Simulation summary

Compound & Space group & expt. & Functional & Remark & top zone-centre optical mode [cm-1] \\
\hline
CuCo$_2$Hf$_4$ & R$\bar{3}$m & - & MACE-MPA-0 (machine-learned potential) & without LO-TO splitting & 173 \\
ordered Mg$_{0.5}$Zn$_{0.5}$O & C2/m & - & GGA-PBEsol & without LO-TO splitting & 560 \\
Si2PN3 & P21 & - & MACE-MPA-0 (machine-learned potential) & without LO-TO splitting & 569 \\
PtCoFeV & Pmmm & - & PET-OMat-S (machine-learned potential) & without LO-TO splitting & 238 \\
NiPdAu7 & P-31m & - & PET-OMat-S (machine-learned potential) & without LO-TO splitting & 187 \\
Cs$_2$SiF$_6$ (caesium hexafluorosilicate) & Fm$\bar{3}$m & highest zone-centre phonon = 723 cm⁻¹ (powder, infrared absorption in Nujol mull) & GGA-PBEsol & without LO-TO splitting & 703 \\
V$_3$Ta$_5$N$_6$ & C2/m & - & GGA-PBEsol & without LO-TO splitting & 670 \\
Al$_2$Fe$_5$Cr & I4/mmm & - & DFT-LDA & without LO-TO splitting & 414 \\